Simulation summary

Q: What does DD-RSH-CAM give for Rb2NaP in P63/mmc (+0.75% biaxial strain in the (0001) plane)?
A: The theoretical direct gap Eg,dir is 1.138 eV.

Q: What does hybrid DFT (HSE06) give for Lu2YBiO6 in R3?
A: The theoretical direct gap Eg,dir is 4.290 eV and the direction-averaged hole mass mh (harmonic mean) is 6.861 m0.

Task: estimate the hybrid DFT (HSE06) result for GeSn2S2Se4 in P3m1 (on the lattice of NbSn2S2Se4).
Answer: theoretical direct gap Eg,dir 1.106 eV

Task: estimate the hybrid DFT (HSE06) result for ordered Sr0.5Ca0.5Sc2O4 in F-43m (+1.5% biaxial strain in the (110) plane).
Answer: theoretical direct gap Eg,dir 5.677 eV, strain energy per atom 4.535 meV atom⁻¹ and half-trace of the in-plane stress tensor (compression negative) 3.538 GPa

Task: estimate the DFT (LDA) result for Ag3AuTeSe in R3 (+1.6% biaxial strain in the (0001) plane, other dimensions held).
Answer: theoretical direct gap Eg,dir 0.534 eV

Q: What does evGW0@r2SCAN give for strontium orthostannate in P21/m (at 4 GPa)?
A: The theoretical direct gap Eg,dir is 4.919 eV.
When Sr2SnO4 (Cmce) at ambient pressure is measured, the optical gap is 4.6 eV (roughly, at an unstated temperature, by optical absorption).

Q: What does DD-r2SCANH give for Cs2TlInCl4 in P2/m (on the lattice of Cs2TlInBr4)?
A: The theoretical direct gap Eg,dir is 5.684 eV.

Q: What does GW (G₀W₀@HSE06) give for Ba4PbO5 in I4?
A: The theoretical direct gap Eg,dir is 4.045 eV.